Computed values

crystal, space group, case, theory, result, experimental value
hexagonal rhenium diboride, P6₃/mmc, -, MACE-MPA-0 (machine-learned potential), average volume per atom 9.3 Å³/atom, volume 9.08 Å³/atom (diffraction)
TiAsCl, P3m1, "sheet, 1 layer", HSEsol, computed band gap 1.27 eV, -
Ag2 As1 Na1 P1 Sc1, P321, -, PET-MAD-S 1.6 (machine-learned potential), average volume per atom 19.0 Å³/atom, -
TiCrSb2, P-3m1, "(11-20) surface, 8.1 Å film", DFT (PBEsol), mean NN distance 2.680 Å; geometric slab thickness excluding atomic radii 6.267 Å; shortest interatomic distance 2.659 Å, -